DFT results

Calculations on 2H-CdI2 with r2SCAN+rVV10 yield a calculated band gap of 2.73 eV. In the lab, it shows a band gap of 3.48 eV (an indirect gap, at 77 K, by optical absorption, on a single crystal).
With r2SCAN+D3(BJ), we obtain for Sc2H2IBr3 (space group P3m1, no. 156) a volume of 20.4 Å³/atom.
Calculations on CaLa2TiO6 (calcium lanthanum titanium oxide) (space group R-3, no. 148) (on the lattice of CaLa2ZrO6) with HSE yield an onset of strong absorption (10 per μm) of 5.083 eV, a reflectance at 589 nm of 11.83 %, a refractive index at 589 nm of 2.049, an extinction coefficient at 589 nm of 0.000, a refractive index at 193 nm of 2.208 and an extinction coefficient at 193 nm of 0.511.
With GGA-PBEsol, we obtain for BiFeO3 (bismuth iron oxide) (space group R3m, no. 160) a density of states within about 0.2 eV of the Fermi level of 0.558 states/eV per atom, a spin polarisation near the Fermi level of -59.48 % and a largest spin moment on one atom of 2.843 μB. Experiment gives BiFeO3 (rhombohedrally distorted perovskite, R3c) an ordered moment of 4.11 μB (single crystal, for Fe).
With DD-r2SCANH, we obtain for InSeO3H (space group P-1) a calculated band gap of 4.43 eV.
Calculations on Al2PAs (space group P4/mmm, no. 123) with r²SCAN yield a volume of 17.1 Å³/atom.
Calculations on ZrNbW4Cr2N4 (space group I4mm, no. 107) (-1.2% uniaxial strain along [001]) with GGA-PBEsol yield a calculated band gap of 0.00 eV.
With GGA-PBEsol, we obtain for CuGeF4 (space group C2/c, no. 15) a volume of 13.1 Å³/atom.
With rev-vdW-DF2, we obtain for MnV2S6 (manganese vanadium sulfide) (space group C2/m, no. 12) a density of states within about 0.2 eV of the Fermi level of 0.348 states/eV per atom, a spin polarisation near the Fermi level of -24.19 % and a largest spin moment on one atom of 1.327 μB.
Calculations on GeH3BCl5NSi (space group P2_1/m, no. 11) with r2SCAN+D3(BJ) yield a calculated band gap of 5.38 eV.
With GGA-PBEsol, we obtain for Mg2ZnBN3 (space group P6_3/mmc, no. 194) a volume of 12.1 Å³/atom.
With DSH, we obtain for ZrSn2O6 (zirconium tin oxide) (space group P-31m, no. 162) a calculated smallest direct gap of 5.935 eV.